- TaNbO5 (Pm), neutral O vacancy (site 5 of 5), 28-atom cell: PBE average outward relaxation of the first-neighbor shell around the defect 0.313 Å, largest atomic shift in the host crystal 0.372 Å
- nickel gallium sulfide (NiGa2S4) (P-3m1, #164): PBE+D3(BJ) (remark: not the ground state) average volume per atom 19 Å³/atom
- MoW6N7 (Cm, #8), neutral missing W atom (site 3 of 6), 42-atom cell: PBE DOS near E_F (about ±0.4 eV) 0.441 states/eV per atom
- Hf4TiC5 (R-3m): SevenNet-l3i5 (machine-learned potential) elastic constant C44 187.1 GPa, Poisson's ratio (Voigt–Reuss–Hill average) 0.209
- BiSb3Se6, Ti at the Sb position (site 1 of 3) in a sheet, 1 in 6: r2SCAN M_tot per cell 1 Bohr magnetons, maximum spin magnetic moment on a single atom 0.880 Bohr magnetons
- Sn2F3I(110) surface (Cmcm, #63), 8.1 Å film: PBEsol+D3 VBM depth below vacuum 5.5 eV
- W5Mo (Cmmm), (010) surface, 4.5 Å film: EAM (force field) specific surface energy 2.5 J m⁻²
- PdNi, (100) film, about 13 Å thick ({111} on the underlying cubic axes), with Pt for the outermost Pd: PBEsol average nearest-neighbor distance ⟨d_NN⟩ 2.516 Å, thickness between the outermost atoms 10.75 Å, substituent–host nearest-neighbor distance in the film 2.553 Å
- AlScInYN4 (Cm, #8): PBEsol (remark: doubtful: the cell and its end members may not have kept one structure) mixing energy relative to In2ScAlN4 and Y2ScAlN4 in the Cm structure 32.39 meV per atom
- cuprite cuprous oxide: PBE+D3(BJ) theoretical max. energy gap near E_F 0.479 eV, theoretical gap between the highest occupied and lowest unoccupied levels 0.479 eV; vs experiment: band gap 2.17 eV (cuprite)
- MgZnCd2O4 (Cmc21): r²SCAN+rVV10 effective mass of electrons 0.19 mₑ
- SnZnSi2O7 (C2, #5), B at the Si position, 1 in 6: r²SCAN+rVV10 M_tot per cell 1 Bohr magnetons, maximum spin magnetic moment on a single atom 0.348 Bohr magnetons
- ZrHfGe2Si2 (F222, #22): PBEsol average distance d_avg from Hf to the 10 nearest atoms 2.839 Å
- WTaSi4 (Cmmm, #65), vanadium at the Ta position, 1 in 6: PET-OMAD-S (machine-learned potential) substitutional energy -0.2 eV
- Pd2TeSe3 (P21, #4), 2D sheet, 2 layers: PBE+rVV10L (remark: doubtful: it includes the strain energy of another functional's geometry) cleavage energy E_cl 0.5 J m⁻²
- TiO2(B) (C2/m): SevenNet-0 (machine-learned potential) average volume per atom 12 Å³/atom; vs experiment: TiO2 (P42/mnm): volume 10.41 Å³/atom (diffraction)